r²SCAN+rVV10 gives Ca₂Sn (P6₃/mmc) a Q_LSP (−ε′/ε″) at 300 nm of 0.39.
phonons alone in PBEsol, at 300 K predicts that Ti₃GaB₂ (R3m) has an electron λ_mfp(300 K) of 3.0 nm.
a learned potential, Reuss's bound at 300 K, on a structure that the potential relaxed and DFT didn't gives HoMgIn (P6̄2m) a Reuss bulk modulus at 300 K from a machine-learning interatomic potential of 57.2 GPa.
DFT (r2SCAN) predicts that Sc₂Zr₂MoTc₇ (Pmmm) has an enthalpy of formation of -0.22 eV/atom.
hybrid DFT (HSE06) predicts that ilmenite-type MgGeO₃ has a calculated minimum vertical gap between the valence and conduction bands of 6.14 eV. In the lab, MgGeO3 (Pbca) shows an optical gap of 5.68 eV (polycrystal, 295 K, diffuse reflectance).
r²SCAN+rVV10 predicts that Y₃HgInCl₁₂ (Cm) has a magnetic moment of 0.00 μ_B/atom.
DFT-PBE gives Ti₃W₂NiSi₃ (Amm2) a density ρ of 8.30 g/cm3, an energy above the lowest-energy combination of other phases of 7 meV/atom, a cohesive energy of 6.32 eV/atom and a D(E_F) of 0.41 per eV per atom.
r²SCAN+rVV10 predicts that KRh2P2 (I4/mmm) (wavelength: 633, thickness: 10) has a minimum plasma energy over polarizations of 1.16 eV, a reflectance at 633 nm of 33 %, a Q_LSP (−ε′/ε″) at 633 nm of 0.00, a CIELAB L* of 66, a red–green coordinate a* of 1 and a CIELAB b* of -11.